Computed values

Crystal	Symmetry	Case	Theory	Remark	Result	expt.
ScTiW4	F-43m	-	SevenNet-0 (machine-learned potential)	-	enthalpy of formation -0.12 eV/atom	-
CsRb3Au2HCl	Pm	-	HSE06	-	volume 40.3 Å³/atom	-
Sc2SbSe	P-6m2	-	rSCAN	-	DOS within ~0.2 eV of E_F 0.455 states/eV per atom; average electron speed at the Fermi level 4.378 10⁵ m/s	-
HfGeO4	P21212	-	PBEsol	-	ε(0) 20.5	-
InB2P2Sb	P3m1	-	r2SCAN	-	volume 18.3 Å³/atom	-
TiTaNi2Si2	Amm2	-	PBEsol	without LO-TO splitting	top zone-centre optical mode 418 cm⁻¹	-
KNaCdTe2	I-4m2	-	PBEsol	-	calculated energy band gap 0.93 eV	-
GaS	R3m	+3% biaxial strain in the (0001) plane	r2SCAN0	-	calculated energy band gap 2.87 eV	GaS (3-layer polytype, R3m): band gap 2.53 eV (nanostructure, optical)
Fe2CoNi5	P2/m	-	mBEEF	-	DOS within ~0.4 eV of E_F 0.622 states/eV per atom; spin polarisation of the electronic states near the Fermi level -55.50 %; maximum local spin moment 3.059 μ_B	-
ordered Mg0.5Cd0.5Te	P-4m2	biaxially strained by +2.4% in the (001) plane	LAK	-	calculated energy band gap 1.86 eV	-
Mg4SnSe2Te3	R3m	-	HSE06	-	calculated energy band gap 0.36 eV	-
In5GaAs2Bi4	C2	-	PBEsol	-	volume 33.3 Å³/atom	-
HfTiIr6	Fm-3m	-	MS-PBEl	-	DOS within ~0.4 eV of E_F 0.700 states/eV per atom; formation energy referenced to the Pm-3m phases of TiIr3 and HfIr3 13.75 meV atom⁻¹	-
La2SbS	C2/m	-	PBEsol	-	volume 29.4 Å³/atom	-
ordered AlP0.4As0.6	Cm	-	AM05	doubtful: it includes the strain energy of another functional's geometry	enthalpy of formation -0.45 eV/atom	-
SnSi5	Imm2	-3% uniaxial strain along [001]	PBEsol	-	cell parameter a 3.997 Å; lattice constant b 11.99 Å; unit-cell parameter c 5.451 Å; theoretical density 3.295 g/cm³; average nearest-neighbor distance ⟨d_NN⟩ 2.373 Å; smallest first-neighbour distance of tin 2.535 Å	-
Sc3TiIr4	P4/mmm	-	AM05	-	calculated energy band gap 0.00 eV	-
ScGaAl2N4	P3m1	[0001] axis strained uniaxially by -0.5%	HSE06	-	calculated minimum direct band gap 4.378 eV	-
Cd3HgSeTe3	Pmm2	-	r2SCAN	-	enthalpy of formation -0.51 eV/atom	-
damiaoite (PtIn2)	-	[110] axis strained uniaxially by +0.75%	HSE06	-	DOS within ~0.2 eV of E_F 0.331 states/eV per atom; average electron speed at the Fermi level 13.17 10⁵ m/s; E_strained − E_unstrained 0.391 meV atom⁻¹; uniaxial stress (tension positive) 0.863 GPa	-
Ca3MgCu2	P4/mmm	+1% biaxial strain in the (100) plane, other dimensions held	PET-OMat-S (machine-learned potential)	-	lowest zone-center optical phonon frequency (negative if imaginary) 64.98 cm⁻¹	-
AuBS2	I-42d	-	HSE06	-	calculated energy band gap 2.54 eV	-
NaRuF6	R-3	+1% biaxial strain in the (0001) plane, other dimensions held	r2SCAN	-	net spin moment 0.38 Bohr magnetons per atom	-
Y2PdAg	Fm-3m	-	r2SCAN	without LO-TO splitting	top zone-centre optical mode 163 cm⁻¹	-